CdHgSTe [#25] by PET-MAD-S 1.6 (machine-learned potential) (remark: without LO-TO splitting) => top zone-centre optical mode 234 cm⁻¹
lanthanum yttrium copper oxide LaYCu2O4 [#12] by SevenNet-0 (machine-learned potential) (remark: without LO-TO splitting) => top zone-centre optical mode 677 cm⁻¹
CuPt-ordered Ga2PAs [R3m], +1.5% biaxial strain in the (11-20) plane, other dimensions held by PBEsol (remark: without LO-TO splitting) => top zone-centre optical mode 336 cm⁻¹
calcium zirconium oxide Ca4ZrO6 [#167] by SevenNet-l3i5 (machine-learned potential) (remark: without LO-TO splitting) => top zone-centre optical mode 653 cm⁻¹
tin molybdenum sulfide SnMoS4 [#74] by MACE-MPA-0 (machine-learned potential) (remark: without LO-TO splitting) => top zone-centre optical mode 311 cm⁻¹
cadmium mercury zinc sulfide CdHgZnS3 [#44] by Stillinger-Weber (force field) (remark: without LO-TO splitting) => top zone-centre optical mode 442 cm⁻¹
rock-salt CdS [Fm-3m] by PBEsol (remark: without LO-TO splitting) => top zone-centre optical mode 151 cm⁻¹; vs experiment: CdS (F-43m): highest zone-centre phonon = 246 cm⁻¹ (film, 4.1 nm, 100 K, in situ resonant Raman)
copper bromide CuBr, sheet by LDA (remark: without LO-TO splitting) => top zone-centre optical mode 196 cm⁻¹
PbGeSi14 [P-42m] by PBE (remark: without LO-TO splitting) => top zone-centre optical mode 477 cm⁻¹
zinc-blende AlP [F-43m], +3.6% uniaxial strain along [110], other dimensions held by GFN1-xTB (tight binding) (remark: without LO-TO splitting) => top zone-centre optical mode 357 cm⁻¹; vs experiment: unstrained AlP (sphalerite, F-43m): zone-centre TO phonon = 439 cm⁻¹ (298 K)
CsCl-type LiAg [#221] by SevenNet-l3i5 (machine-learned potential) (remark: without LO-TO splitting) => top zone-centre optical mode 271 cm⁻¹
Sn3SeTe2 [#164], +1.2% (0001) biaxial strain by PET-OMAD-S (machine-learned potential) (remark: without LO-TO splitting) => top zone-centre optical mode 134 cm⁻¹
niobium tin oxide NbSn2O6 [#164] by PBE (remark: without LO-TO splitting) => top zone-centre optical mode 572 cm⁻¹
GaAl6NAs6 [#8] by PET-MAD-S 1.6 (machine-learned potential) (remark: without LO-TO splitting) => top zone-centre optical mode 626 cm⁻¹
vanadium selenide VSe2, sheet by PBEsol (remark: without LO-TO splitting) => top zone-centre optical mode 351 cm⁻¹
hafnium zirconium titanium selenide HfZrTi2Se8 [#21] by PBEsol (remark: without LO-TO splitting) => top zone-centre optical mode 266 cm⁻¹